Ge2 S6 Te1 [C222_1, no. 20] was studied in r2SCAN+rVV10, where its theoretical density equals 3.08 g/cm3, its ΔE vs. competing phases equals 76 meV atom⁻¹ and its cohesive energy of the solid equals 3.42 eV per atom.
V3O5 [Cmc21] was studied in r2SCAN+U, where its maximum on-site magnetic moment equals 1.45 Bohr magnetons, its saturation magnetic polarisation J_s equals 0.65 T and its magnetic energy difference ΔE = E_other − E_FM (lowest-energy other order) equals 1.7 meV per magnetic atom. Experiment gives V3O5 (P2/c) an ordered moment of 1.05 μB (for V, 1.5 K, neutron powder diffraction).
V2MnCo3 [P-3m1] was studied in r2SCAN+rVV10, where its formation energy equals -0.18 eV per atom.
Within r2SCAN+rVV10, Mn1 Nb3 P4 [Pmm2, no. 25] is found to have a formation energy of -0.92 eV per atom.
Co1 La2 N2 [I4/mmm, no. 139] was studied in r²SCAN, where its V/N equals 17.2 Å^3/atom.
Ca4 O3 [P4/nmm, no. 129] was studied in r²SCAN (remark: the magnetic order is undecided), where its magnetic moment equals 0.03 μ_B/atom.
The (211) surface of Ba1 K2 Sn1 Te4 [I-42m, no. 121] was studied in r2SCAN+rVV10, where its surface energy γ equals 0.42 J/m².
Within HSE, Al4 Fe2 Te12 Zn3 [Cm, no. 8] is found to have a calculated E_g of 0.00 eV.
Within r²SCAN, B12 Mg1 Si2 [Cmc2_1, no. 36] is found to have a modulus of rigidity (G) of 143 GPa and a Young's modulus E of 337 GPa.
Within r²SCAN, Al1 Ca1 O2 [Imma, no. 74] is found to have a formation energy of -2.76 eV per atom.
Within r²SCAN, Mn1 N1 Ti3 [Pm-3m, no. 221] is found to have a theoretical density of 5.07 g/cm3, a ΔE vs. competing phases of 37 meV atom⁻¹, a cohesive energy of the solid of 5.30 eV per atom and a total DOS at the Fermi energy of 0.52 per eV per atom.
Within r2SCAN+rVV10, sulvanite Cu3NbTe4 is found to have a −ΔE_rxn for O2 uptake of 6.44 eV per molecule and a first-step gravimetric O2 capacity of 5.0 %.